Computed values

Formula & Space group & System & expt. & Functional & Volume [Å³/atom] \\
\hline
Ge$_{5}$Si & Imm2 & -3% axial strain in the [100] direction & - & RPBE & 24 \\
AlHf$_{4}$ScN$_{2}$ & P-6m2 & - & - & MACE-MPA-0 (machine-learned potential) & 17 \\
Zn$_{3}$SeTe$_{2}$ & I-4m2 & +2.4% axial strain in the [001] direction & - & Stillinger-Weber (force field) & 27 \\
NiNb2O6 & P-1 & - & NiNb2O6 (Pbcn): volume = 11.16 Å³/atom (diffraction) & DFT (PBEsol) & 12 \\
AlYIn$_{2}$N$_{4}$ & Ama2 & - & - & r2SCAN meta-GGA & 15 \\
Zn2SSe & Cm & -0.5% biaxial strain in the (100) plane & - & Stillinger-Weber (force field) & 21 \\
Ga$_{7}$Te$_{10}$ & R32 & +1.2% axial strain in the [1-100] direction & unstrained Ga7Te10 (R32): volume = 31.10 Å³/atom (diffraction) & r2SCAN meta-GGA & 33 \\
SnCuIn$_{2}$ & C2/m & P = 1.5 GPa & - & DFT (PBEsol) & 21 \\